{"compound": "trigonal Cd5MgS3Se3", "space_group": "P3m1", "method": "r2SCAN", "elastic Debye temperature [K]": 208.6}
{"compound": "cubic Co", "space_group": "Fm-3m", "method": "LDA", "elastic Debye temperature [K]": 557.9, "experimental value": "Debye temperature = 410 K (cubic)"}
{"compound": "Mg2SnSiO6", "space_group": "Cm", "method": "AM05", "elastic Debye temperature [K]": 463.3}
{"compound": "hexagonal HfZr3N4", "space_group": "P-6m2", "method": "PET-OMat-S (machine-learned potential)", "elastic Debye temperature [K]": 576.6}
{"compound": "AlN", "method": "r2SCAN", "elastic Debye temperature [K]": 963.5, "experimental value": "Debye temperature = 1150 K (298 K)"}
{"compound": "monoclinic GeSi5C5Sn", "space_group": "Cm", "method": "MACE-MPA-0 (machine-learned potential)", "elastic Debye temperature [K]": 604.9}
{"compound": "hcp Cu", "method": "r2SCAN", "elastic Debye temperature [K]": 367.8, "experimental value": "Cu (phase not stated): Debye temperature = 343 K (low temperature limit)"}
{"compound": "wurtzite AlAs", "space_group": "P6_3mc", "method": "PBEsol", "elastic Debye temperature [K]": 374.5, "experimental value": "AlAs (sphalerite, F-43m): Debye temperature = 417 K"}
{"compound": "rhombohedral Ge3C", "space_group": "R3m", "method": "rev-vdW-DF2", "elastic Debye temperature [K]": 387.6}
{"compound": "tetragonal CrSi2", "space_group": "I4/mmm", "method": "MACE-MPA-0 (machine-learned potential)", "elastic Debye temperature [K]": 772.8, "experimental value": "CrSi2 (P6222): Debye temperature = 793 K (single crystal, from elastic constants, from the single-crystal elastic constants of Nakamura)"}
{"compound": "rock-salt HfN", "space_group": "Fm-3m", "method": "PET-OMAD-S (machine-learned potential)", "elastic Debye temperature [K]": 495.1, "experimental value": "Debye temperature = 291 K (NaCl type, 298 K, diffraction, X-ray Debye-Waller factors)"}
{"compound": "tetragonal TaNbC2", "space_group": "P4/mmm", "method": "PBE", "elastic Debye temperature [K]": 627.0}
{"compound": "hexagonal VB2", "method": "PBE", "elastic Debye temperature [K]": 1131, "experimental value": "Debye temperature = 693 K (calorimetric, low-temperature heat capacity)"}
{"compound": "orthorhombic MgSeO4", "space_group": "Cmcm", "system": "at the lattice parameters of MnSeO4", "method": "PBEsol", "elastic Debye temperature [K]": 437.4}
{"compound": "orthorhombic SrBiO2I", "space_group": "Cmcm", "method": "PBEsol", "elastic Debye temperature [K]": 216.7}
{"compound": "Sr2ScNbO6", "space_group": "Amm2", "method": "PBEsol", "elastic Debye temperature [K]": 515.3}
{"compound": "orthorhombic Al3InSb2As2", "space_group": "Pmm2", "method": "SevenNet-l3i5 (machine-learned potential)", "elastic Debye temperature [K]": 237.5}
{"compound": "FeAs2", "space_group": "Pnnm", "method": "PBE", "elastic Debye temperature [K]": 514.6, "experimental value": "Debye temperature = 510 K (single crystal, calorimetric, specific heat)"}
{"compound": "monoclinic Ga4PAs2Sb", "space_group": "Pm", "method": "PBE", "remark": "doubtful", "elastic Debye temperature [K]": 313.3}
{"compound": "trigonal CaTiO2Se", "space_group": "P3m1", "method": "PBE", "elastic Debye temperature [K]": 399.6}
{"compound": "tetragonal HfTiC2", "space_group": "P4/mmm", "method": "PBEsol", "elastic Debye temperature [K]": 657.2}
{"compound": "cubic OsMnCoSi", "space_group": "F-43m", "method": "PBEsol", "elastic Debye temperature [K]": 444.0}
{"compound": "monoclinic Si3Ge7", "space_group": "Cm", "method": "PET-MAD-S 1.6 (machine-learned potential)", "elastic Debye temperature [K]": 367.1}
{"compound": "monoclinic In4Te5O", "space_group": "Cm", "method": "PBEsol", "elastic Debye temperature [K]": 142.2}